Calculated properties

Compound  Symmetry  Case  Theory  Remark  Calculated VBM–CBM gap [eV]  experimental value
Mg-Zn-Al compound Mg$_2$Zn$_2$Al  P4/mbm, #127  (100) surface, t$_{film}$ = 6.6 Å  GGA-PBEsol  -  0.0  -
Sr-Au-Zn compound SrAuZn$_3$  I4mm, #107  (100) surface, t$_{film}$ = 4.3 Å  HSE  -  0.0  -
Ir2CuO6  P42/mnm  -  vdW-DF-cx  -  0.0  -
Sc-Pt-Cu-Zn compound Sc$_4$Pt$_2$CuZn  -  (11-20)-oriented slab, around 9 Å thick, {110} surface in the parent cubic setting, substitutional Au on the outermost Cu sites  HSE  -  0.0  -
Pt-Cu-Ag compound Pt$_8$CuAg  P4/m, #83  -  HSE  -  0.0  -
indium(II) telluride  Pnnm, #58  -  HSE  -  0.0  InTe (tetragonal TlSe-type, I4/mcm): band gap = 0.4 eV (77 K, scanning tunnelling spectroscopy)
HfSn$_2$SiO$_8$  Immm, #71  -  LAK  -  3.0  -
sodium gold cobalt oxide Na$_2$AuCoO$_4$  Amm2, #38  (010) surface, t$_{film}$ = 7.2 Å  HSE  not the ground state  2.8  -
lithium lanthanum arsenide Li$_3$LaAs$_2$  -  (10-10)-oriented slab, ~11 Å thick, outermost Li replaced by Cu  GGA-PBEsol  -  0.3  -
Nb-Fe-Pd compound Nb$_6$FePd  Pm-3, #200  -  LDA  -  0.0  -
Sr6Cu5AgZn6  P-6  -  WC  -  0.0  -
NbS$_2$Br$_2$  C2/m, #12  2D slab, 1L  LDA  -  1.6  -
Co-Cu-Al compound CoCu$_5$Al  I4mm, #107  (100) surface, t$_{film}$ = 5.2 Å  PBEsol+DMFT  -  0.0  -
Y-Cu-Zn compound YCu$_4$Zn$_2$  I4/mmm, #139  (100) surface, t$_{film}$ = 15.9 Å  HISS  -  0.0  -
Mo-Ru-Co compound MoRu$_2$Co  P-6m2, #187  -  HSE  -  0.0  -
Lu2SiGeO7  Cm  -  r2SCAN-L  -  4.5  -